{"compound": "BiSeI", "space_group": "P63mc", "method": "PET-OMat-S+D3(BJ) (machine-learned potential)", "bulk modulus [GPa]": 22}
{"compound": "CuCd5", "space_group": "P4/mmm", "method": "LDA", "density of states within about 0.4 eV of the Fermi level [states/eV per atom]": 0.357}
{"compound": "Hf2Au2InGa", "space_group": "R3m", "system": "periodic 1/1 multilayer", "method": "HLE16", "mean electron effective mass [electron masses]": 0.27}
{"compound": "CaMgSbI", "system": "free-standing 2D crystal, bilayer, 180° twist, I on top of I", "method": "r²SCAN+D3(BJ)", "ionization potential [eV]": 5.44}
{"compound": "LaPdGaN", "space_group": "P4/nmm", "method": "BEEF-vdW", "density of states within about 0.4 eV of the Fermi level [states/eV per atom]": 0.356}
{"compound": "Ta6GaPt", "space_group": "Pm-3", "method": "PBEsol+SOC", "density of states within about 0.4 eV of the Fermi level [states/eV per atom]": 1.029}
{"compound": "Ni8N", "space_group": "Fm-3m", "method": "HSE06", "net magnetic moment [μB per atom]": 0.57}
{"compound": "CoNiSi2", "space_group": "Pmm2", "system": "periodic 1/1 multilayer", "method": "PBEsol+DMFT", "largest lasting moment of a d shell in the paramagnet [μB]": 0.222, "largest instantaneous moment of a d shell [μB]": 1.343, "mass enhancement of the quasiparticles": 1.391}
{"compound": "MgSnN2", "space_group": "Cm", "method": "PBEsol", "mean electron effective mass [electron masses]": 0.11}
{"compound": "USbSe", "space_group": "P4/nmm", "method": "LDA+SOC", "net magnetic moment [μB per atom]": 0.58, "expt.": "saturation moment per atom = 0.56 μB (5 K, spontaneous moment from easy-axis magnetisation)"}
{"compound": "MnFeNi4Si2", "space_group": "P4/mmm", "method": "r2SCAN", "remark": "doubtful", "volume [Å³ per atom]": 11.2}
{"compound": "Ag2SiSTe2", "space_group": "Cmc21", "method": "evGW@r²SCAN", "computed band gap [eV]": 1.60}